Calculated properties

CdPb4SeTe4 (I4/mmm) by r2SCAN → electron effective mass 0.21 m₀
hexagonal ZnS, +2.4% shear deformation between [1-100] and [11-20] by LDA → electron effective mass 0.17 m₀; vs experimental value: unstrained ZnS (P63mc): electron mass = 0.28 m_e (experimental value quoted from Madelung's 1992 compilation)
AlAg2NaF6 (Fm-3m), under 6 GPa by HSE06 → electron effective mass 0.50 m₀
Hf2PtSe4Te2 (Cm) by r²SCAN+D3(BJ) → electron effective mass 0.82 m₀
MgGeS3 (Pnma) by PBEsol → electron effective mass 0.41 m₀
Ti3SnO8 (P2) by GLLB-SC → electron effective mass 1.50 m₀
CdLiLaAs2 (P3m1), under biaxial strain of -0.75% in the (0001) plane by r2SCAN → electron effective mass 0.51 m₀
N (Immm), under 3 GPa by LAK → electron effective mass 1.51 m₀
MgGeP2 (I-42d), +3% biaxial strain in the (001) plane, other dimensions held by HSE06 → electron effective mass 0.36 m₀
Cl (Cmce) by HSE06+D3 → electron effective mass 4.20 m₀
α-Li3N, under biaxial strain of -2.4% in the (0001) plane by PBEsol → electron effective mass 0.35 m₀
In8AsP3Sb4 (C2) by SOGGA11 (remark: doubtful: the gap is so narrow that the bands may be inverted) → electron effective mass 0.02 m₀
C16H12Se2 (P2_1/c) by LDA (remark: doubtful: the result may have an error that comes from the set-up or the analysis) → electron effective mass 5.80 m₀
C24H28N2O4 (C2/c), under 3 GPa by r²SCAN+rVV10 → electron effective mass 1.29 m₀
SnCuGeO5 (C2/c) by vdW-DF-cx (remark: doubtful: the gap is so narrow that the bands may be inverted) → electron effective mass 1.34 m₀
Sc2Se2Te (Immm), under biaxial strain of +1% in the (001) plane by r2SCAN → electron effective mass 0.61 m₀